* Mg1 Se3 Zn2 (P3m1): DFT (LDA) volume 23 Å³ per atom
* C3 Nb2 Ta1 (Immm), (001)-plane biaxial strain: +2%: DFT-PBE density of states within about 0.2 eV of the Fermi level 0.343 states/eV per atom
* Ba2 Cl1 P1 (R-3m), +3% uniaxial strain parallel to [1-100]: PET-OMat-S (machine-learned potential) volume 37 Å³ per atom; vs experiment: unstrained Ba2 Cl1 P1 (R-3m): volume 35.15 Å³/atom (diffraction)
* GaAlP2 (F-43m): DFT-PBE volume 21 Å³ per atom
* Ba1 Cl1 P1 Sn1 (R3m): PW91 electron effective mass 0.34 electron masses
* wurtzite MgO (P63mc), +2.25% biaxial strain in the (0001) plane, other dimensions held: DFT-PBE mean distance to the nearest neighbour 2.025 Å, shortest distance from O to its first shell of neighbours 2.025 Å, longest distance from O to its first shell of neighbours 2.030 Å
* S8 Sn1 Ti2 W1 (C2/m): PET-MAD-S 1.6 (machine-learned potential) bulk modulus 40 GPa
* B4 N3 P1 (Imm2): PBE+D3(BJ) volume 10 Å³ per atom
* B1 In1 K2 O4 (F-43m): hybrid DFT (HSE06) calculated band gap 3.7 eV
* S4 Sn1 V1 (Cmmm), pressure: 0.5 GPa: MS2 density of states within about 0.2 eV of the Fermi level 0.251 states/eV per atom, spin polarisation near the Fermi level 65.79 %, largest spin moment on one atom 1.295 μB
* Ba1 O6 Sr1 Zr2 (Amm2): hybrid DFT (HSE06) calculated band gap 4.8 eV
* Al3V3N8 (P-6), -1.6% uniaxial strain along [1-100]: MACE-MPA-0 (machine-learned potential) energy relative to the unstrained cell 0.845 meV/atom, uniaxial stress, positive in tension -1.298 GPa
* Pt1 Si1 (Pmmn), with the lattice vectors of NiSi: DFT-PBE density of states at the Fermi level 0.079 states/eV per atom
* Ag3 Mo2 Ru3 (Amm2), +1.8% shear, axes [001] and [010]: DFT-PBEsol mean distance to the nearest neighbour 2.619 Å, shortest distance from Ru to its first shell of neighbours 2.494 Å, longest distance from Ru to its first shell of neighbours 3.153 Å
* F7 Na1 V2 (Cmmm): PBE+U lattice constant a 6.400 Å, lattice constant b 10.19 Å, lattice constant c 3.976 Å
* Fe1 Mn1 Ni5 Pd1 (P4/mmm): DFT-PBEsol density of states within about 0.2 eV of the Fermi level 0.764 states/eV per atom, spin polarisation near the Fermi level -32.16 %, largest spin moment on one atom 3.147 μB
* Cu3 Mn2 O6 Sb1 (C2/m): DFT (r2SCAN) magnetic moment 0.0 μB per atom
* Co1 O3 Zn1 (R-3): DFT-PBEsol volume 9 Å³ per atom
* rock-salt NaF (Fm-3m), -1% biaxial strain in the (111) plane: DFT-PBEsol mean electronic relative permittivity 1.888, long-wavelength refractive index (mean over directions) 1.374, birefringence (extraordinary less ordinary index) 0.000; vs experiment: unstrained NaF (Fm-3m): electronic permittivity 1.72; unstrained NaF (NaCl structure, Fm-3m): refractive index 1.325 (at 589 nm, 298 K)
* Hf1 Mg2 O6 Si1 (R3): DFT-PBE (remark: doubtful) hole mass (harmonic mean over directions) 2.937 m_e
* AlGaB2N4 (Amm2), +2% uniaxial strain along [001]: DFT-PBEsol lattice constant a 2.790 Å, lattice constant b 5.573 Å, lattice constant c 8.520 Å, density 4.371 g/cm³, mean distance to the nearest neighbour 1.697 Å, shortest distance from Al to its first shell of neighbours 1.862 Å
* ordered CdS₀.₇₅Se₀.₂₅ (R3m), (0001)-plane biaxial strain: +2%: PBE+D3(BJ) hole mass (harmonic mean over directions) 0.305 m_e
* double perovskite Sr₂AlTaO₆: MACE-MPA-0 (machine-learned potential) volume 12 Å³ per atom
* AlIn5As6 (Cm): MACE-MPA-0 (machine-learned potential) volume 29 Å³ per atom
* O8 Si1 Zr3 (P-4m2): DFT-PBE formation energy -2.9 eV per atom
* As1 In3 P2 (P6₃mc): DFT (LDA) lowest optical phonon at the zone centre (negative if imaginary) 31.48 cm⁻¹
* Hf1 S4 Sn1 (Cmmm), -2.4% (001) biaxial strain, out-of-plane dimension fixed: DFT-PBEsol calculated band gap 0.0 eV
* Ge1 Hf1 Se8 Zr2 (R3m), pressure: 4 GPa: DFT-PBE density of states within about 0.4 eV of the Fermi level 0.362 states/eV per atom
* Mo1 S2 Se2 W1 (Pm), (001)-plane biaxial strain: -4.5%: GFN1-xTB (tight binding) (remark: doubtful: it relaxed to a cell whose proportions differ from the given one's by over 8%) calculated band gap 1.2 eV; vs experiment: Mo1 S2 Se2 W1 (alloy, P63/mmc): optical gap 1.74 eV (nanostructure, UV-Vis absorbance)
* Ge1 O7 Sc2 Si1 (Cm), (001)-plane biaxial strain: +3%: DFT-PBEsol volume 12 Å³ per atom
* Mn1 Si1 (P6₃/mmc): DFT-PBEsol (remark: doubtful: it includes the strain energy of another functional's geometry) energy relative to the P213 structure 872.9 meV/atom
* Ga4 In4 S1 Se7 (P3m1), +1.5% (0001) biaxial strain, out-of-plane dimension fixed: SevenNet-l3i5+D3(BJ) (machine-learned potential) energy relative to the unstrained cell 3.594 meV/atom, mean in-plane stress, positive in tension 1.387 GPa